Calculated properties

Within HISS+SOC, HfMgN4Sc2 (P2/m, no. 10) (+3% uniaxial strain along [100]) is found to have a calculated electronic band gap of 1.17 eV.
Ca3N2 (P-3m1) (+2.4% biaxial strain in the (10-10) plane, other dimensions held) was studied in PBEsol, where its calculated electronic band gap equals 1.50 eV. When unstrained Ca3N2 (α, anti-bixbyite, Ia-3) is measured, the band gap is 1.55 eV.
Within GW (G0W0@HSE06), Br2CaClNa (Cmcm, no. 63) is found to have a calculated electronic band gap of 7.03 eV.
GeLi2S2Se2Zn (C2, no. 5) was studied in MS-PBEl, where its calculated electronic band gap equals 2.09 eV.
AlInP2 (P-4m2, no. 115) was studied in LDA, where its calculated electronic band gap equals 1.28 eV. When In0.5Al0.5P (zincblende random alloy, F-43m) is measured, the smallest direct gap is 2.6 eV (film, low-temperature optical absorption).
Within HSE06, BaMg3O4 (Cmmm, no. 65) is found to have a calculated electronic band gap of 3.63 eV.
N2SiZn (R3m, no. 160) (at 9 GPa) was studied in GW (G0W0@r2SCAN), where its calculated electronic band gap equals 2.39 eV.
AuBa2In3 (Cm, no. 8) (at 8 GPa) was studied in LDA, where its calculated electronic band gap equals 0.00 eV.